Formula	Space group	Theory	Least direct gap by evGW0 [eV]	measured
orthorhombic potassium rhodanide	-	evGW0 from r2SCAN	7.55	-
GaAlN$_2$	P3m1	evGW0 from r2SCAN	4.92	-
Zn$_2$Ge$_3$O$_8$	P4$_3$32	evGW0 from r2SCAN	5.66	-
Cd$_2$ZnTe$_3$	Cc	evGW0 from r2SCAN	1.99	-
AgCdInS$_3$	I$\bar{4}$2d	evGW0 from r2SCAN	1.80	-
arsenic dioxide	Pnma	evGW0 from r2SCAN	7.28	-
RbPt2S3	R-3m	evGW0 from r2SCAN	2.40	-
Au$_2$SnO$_3$	P2$_1$2$_1$2$_1$	evGW0 from r2SCAN	1.77	-
MgHg$_2$CdSe$_4$	I$\bar{4}$2m	evGW0 from r2SCAN	1.40	-
Na$_3$Ca$_3$AlP$_4$	P6$_3$mc	evGW0 from r2SCAN	2.44	-
BaGa2As2	P21/c	evGW0 from r2SCAN	2.03	-
Li$_2$SrGeS$_4$	I$\bar{4}$2m	evGW0 from r2SCAN	4.32	band gap 3.75 eV (powder, optical absorption edge)
BaSrO$_2$	R$\bar{3}$m	evGW0 from r2SCAN	4.87	-
ZrTi2O6	C2/m	evGW0 from r2SCAN	5.55	-
ZnSnAsP	Cc	evGW0 from r2SCAN	1.21	-
ZnCN2	I-42d	evGW0 from r2SCAN	6.41	-
SbTe$_2$F$_6$	P$\bar{1}$	evGW0 from r2SCAN	2.70	-
KBaRhH6	F-43m	evGW0 from r2SCAN	5.25	-
GeSiSe$_3$	P2$_1$/c	evGW0 from r2SCAN	2.75	-
Mg$_2$HgTe$_3$	Cc	evGW0 from r2SCAN	2.64	-
Ag$_2$MgGeTe$_4$	I$\bar{4}$	evGW0 from r2SCAN	1.31	-
Cd$_3$BeTe$_4$	P$\bar{4}$3m	evGW0 from r2SCAN	2.49	-
MgZn$_2$Se$_3$	Cc	evGW0 from r2SCAN	3.44	-
Ba$_3$Hf$_2$O$_7$	I4/mmm	evGW0 from r2SCAN	6.02	-